Computed values

[HSE06@PBE] 2H-SiC (P6₃mc, No. 186), (112̄0) surface plane, hydrogen-terminated film, 7.7 Å thick: calculated band gap = 4.04 eV; vs experiment: bulk SiC (2H, P63mc): band gap = 3.3 eV (298 K, indirect, approximate)
[GGA-PBEsol] geikielite (MgTiO₃), (112̄0) surface plane, film 7.6 angstroms in thickness: calculated band gap = 2.86 eV; vs experiment: bulk MgTiO3 (R-3): band gap = 3.7 eV (298 K)
[GGA-PBEsol] B4N3P (P3m1), (11-20) surface, 5.4 Å film: calculated band gap = 1.02 eV
[r2SCAN meta-GGA] CdBi₂O₆ (Pmn2₁, No. 31): calculated band gap = 0.29 eV
[WC] Al₅GaN₆ (P31m, No. 157): calculated band gap = 3.78 eV
[GGA-PBEsol] ordered Hf₀.₅Zr₀.₅Zn (Cmm2, No. 35): calculated band gap = 0.00 eV
[HSE06@PBE] Al₂CS (P3m1, No. 156), (112̄0) surface plane, film 5.2 angstroms in thickness: calculated band gap = 1.65 eV
[optB88-vdW] PdTaNbS6 (Cm): calculated band gap = 0.00 eV
[GGA-PBE] NbO, (110) film, about 8 Å thick: calculated band gap = 0.00 eV
[B3PW91] gamma-CuI (F-43m): calculated band gap = 2.50 eV; vs experiment: band gap = 3.1 eV (approximate value)
[DFT-LDA] InS (R3m, No. 160), 2D sheet, 1 ML: calculated band gap = 1.70 eV; vs experiment: bulk InS (Pnnm): band gap = 1.9 eV (single crystal, 300 K, optical measurements)
[GGA-PBEsol] CsI₃ (Pnma, No. 62), (001) surface plane, film 5.0 angstroms in thickness: calculated band gap = 2.14 eV; vs experiment: bulk CsI3 (Pnma): band gap = 1.79 eV (single crystal)
[AM05] Cu6AlBi (P-6m2): calculated band gap = 0.00 eV
[DFT-LDA] IrRhAl₂ (P4/mmm, No. 123), (110) surface plane, film 10.5 angstroms in thickness: calculated band gap = 0.00 eV
[GLLB-SC] ordered Hf₀.₇₅Zr₀.₂₅Se₁.₂₅S₀.₇₅, 2D sheet: calculated band gap = 1.50 eV
[DFT-LDA] CoPd3Si8 (Pmmm): calculated band gap = 0.00 eV
[GGA-PBE] I-Cu₂WS₄: calculated band gap = 1.38 eV; vs experiment: optical gap = 2.1 eV (roughly, at an unstated temperature, by diffuse reflectance, on a powder)
[PBE+D3(BJ)] LiCl (P63mc), (11-20) surface, 13.7 Å film: calculated band gap = 5.83 eV; vs experiment: bulk LiCl (Fm-3m): band gap = 9.4 eV
[PBEsol+D3(BJ)] Sr₂F₃Cl (R3m, No. 160), (112̄0) surface plane, film 6.3 angstroms in thickness: calculated band gap = 5.35 eV
[HSE06@PBE] ordered Ga₀.₅Al₀.₅N (Cm, No. 8), (010) surface plane, film 6.3 angstroms in thickness: calculated band gap = 3.60 eV
[r2SCAN+rVV10] GeSb₂Te₄ (R3m, No. 160), 2D sheet, 1 ML: calculated band gap = 0.53 eV
[HSE06@PBE] Ba₂GeSe₂S₂ (P2₁/m, No. 11): calculated band gap = 2.71 eV
[r2SCAN+rVV10] zinc-blende TaC, (110) surface plane, film 10.2 angstroms in thickness: calculated band gap = 0.00 eV
[GGA-PBE] Si-XII, (101̄1) surface plane, hydrogen-terminated film, 15.1 Å thick: calculated band gap = 0.22 eV; vs experiment: bulk Si (diamond, Fd-3m): band gap = 1.14 eV